First-principles data

Within PET-OMat-S (machine-learned potential), a (100)-oriented LaIrSi3 surface (space group I4mm) (slab thickness = 6.4 Å) is found to have a surface energy per unit area of 1.2 J/m^2.
A neutral vacancy on the silicon sublattice in SiSn (space group Imm2) (simulation box of 32 atoms) was studied in PBE, where its mean radial shift ⟨Δr⟩ of the defect's first neighbours (negative if inward) equals -0.280 Å and its greatest distance moved by any host atom equals 0.360 Å.
Within r²SCAN, oxygen replacing nitrogen (next to 2 Hf and 4 Zr) in HfZrN2 (space group P4/mmm) (+1% biaxial strain in the (001) plane, 1/16 doping) is found to have a density of electronic states g(E) within roughly 0.4 eV on either side of the Fermi level of 0.299 states/eV per atom.
Within r2SCAN+SOC, selenium replacing sulfur in TaSnS2 (space group P6_3/mmc) (1 in every 16 substituted) (remark: doubtful: it includes the strain energy of another functional's geometry) is found to have a substitution energy of 0.6 eV.
Within PBE, a (110)-oriented γ-TiCu surface (slab thickness = 4.4 Å) is found to have a surface energy per unit area of 1.8 J/m^2.
A sheet of Sb2STe2 (space group R3m) (1 layer) was studied in r2SCAN+D3(BJ) (remark: doubtful: it includes the strain energy of another functional's geometry), where its formation energy per atom equals -0.1 eV/atom.
Within HSE06@PBE, a (11-20)-oriented ilmenite-type magnesium metagermanate surface (slab thickness = 4.9 Å) is found to have a conduction band minimum below the vacuum level of 3.7 eV.
In experiments on Bi2O2Se (I4/mmm), a = 3.891, c = 12.21 Å (quoted from Boller 1973). bismuth oxyselenide (space group I4/mmm) was studied in PBE, where its unit-cell parameter a equals 3.924 Å and its cell length c equals 12.39 Å.
Within r2SCAN0, Ba2TiSnO6 (space group P4mm) is found to have a calculated band-gap energy of 5.6 eV.
B4P3N (space group P-43m) was studied in GFN1-xTB (tight binding), where its conduction-band effective mass equals 0.93 m_0.
Within PET-OMat-S (machine-learned potential), the (101) surface of L10 NiFe (space group P4/mmm) (10.1 Å film) is found to have a surface energy per unit area of 2.1 J/m^2.
a (11-20)-oriented rhombohedral perovskite BiAlO3 surface (slab thickness = 5.4 Å) was studied in PBE, where its surface energy per unit area equals 0.7 J/m^2.
Within PW91, Sb substituting for Te (site 3 of 3) in Mo2STe3 (space group P3m1) (8.33% Sb) (remark: doubtful: the moment doesn't fit the electron count, so bands are partly filled on this k-mesh) is found to have a total spin magnetic moment of the cell of 0.510 Bohr magnetons and a maximum site-projected spin moment of 0.059 Bohr magnetons.
A neutral native tin interstitial in SnSi5Ge6 (space group Pmm2) (24-atom cell, chemical potentials of the pure elements) was studied in r²SCAN (remark: doubtful: it includes the strain energy of another functional's geometry), where its E_form equals 4.2 eV.
2H-WSSe (space group P63mc) was studied in r2SCAN+D3(BJ), where its conduction-band effective mass equals 0.51 m_0.
a (110)-oriented Ni2GeSi surface (space group Pmm2) (slab thickness = 4.5 Å) was studied in PBEsol, where its mean nearest-neighbor separation equals 2.333 Å, its film thickness (nucleus to nucleus) equals 2.647 Å and its min. internuclear distance equals 2.300 Å.
Boron replacing carbon (site 1 of 2) in Si3CGe2 (space group Cm) (1 in every 6 substituted) was studied in rev-vdW-DF2, where its density of electronic states g(E) within roughly 0.4 eV on either side of the Fermi level equals 0.086 states/eV per atom.
Mg3Sn (space group Cmmm) was studied in PBE, where its formation energy per atom equals -0.1 eV/atom.
SnSiO4 (space group Pnc2) was studied in PBE+D3 (remark: doubtful), where its directionally averaged hole effective mass (harmonic mean) equals 1.945 m_0.
Within PW91, Ti12BCSi4 (space group P-62m) is found to have a density of electronic states g(E) within roughly 0.4 eV on either side of the Fermi level of 0.630 states/eV per atom.
Pb2SeSO6 (space group Pm) was studied in PBEsol, where its K0 equals 55 GPa.
In the lab, GaSb (F-43m) shows an ionisation energy of 4.91 eV. a (11-20)-oriented 2H-gallium antimonide surface (slab thickness = 6.5 Å) was studied in HSE06@PBE, where its ionization potential equals 5.2 eV.
AlBP2 (space group P-4m2) was studied in CHGNet 0.3.0 (machine-learned potential), where its cell volume per atom equals 16 Å3/atom.
Within PET-MAD-S 1.6 (machine-learned potential), Al4P2S3 (space group P-6m2) (remark: without LO-TO splitting) is found to have a highest Γ-point phonon frequency of 425 cm⁻¹.
Zinc replacing magnesium in a sheet of magnesium iodide (1 in every 12 substituted) was studied in r²SCAN, where its conduction band minimum below the vacuum level equals 3.5 eV.
a (110)-oriented Al2Ru surface (space group Fm-3m) (slab thickness = 8.2 Å) was studied in optB88-vdW, where its density of electronic states g(E) within roughly 0.2 eV on either side of the Fermi level equals 0.574 states/eV per atom.
A sheet of Sn4S7Se (space group Cm) (2 layers) was studied in PBE+D3, where its energy of cleavage equals 0.3 J/m^2.
a (10-11)-oriented alpha-alumina surface (slab thickness = 6.0 Å) was studied in HSE06@PBE, where its ionization potential equals 9.4 eV.
a (10-10)-oriented Ti3CN2 surface (space group P-3m1) (slab thickness = 10.5 Å) was studied in LDA, where its density of electronic states g(E) within roughly 0.2 eV on either side of the Fermi level equals 0.420 states/eV per atom.
Within PBE, YInAl2O6 (space group R32) is found to have a formation energy per atom of -2.7 eV/atom.
Experimentally, HfO2 (phase not stated) has a formation enthalpy of -271.1 kcal/mol (298 K). Within vdW-DF-cx, hafnium oxide (space group Pbca) (remark: doubtful: it includes the strain energy of another functional's geometry) is found to have a formation energy per atom of -3.7 eV/atom.
a (010)-oriented FeNiF4 surface (space group Cmmm) (slab thickness = 10.1 Å) was studied in PBEsol, where its surface energy per unit area equals 0.4 J/m^2.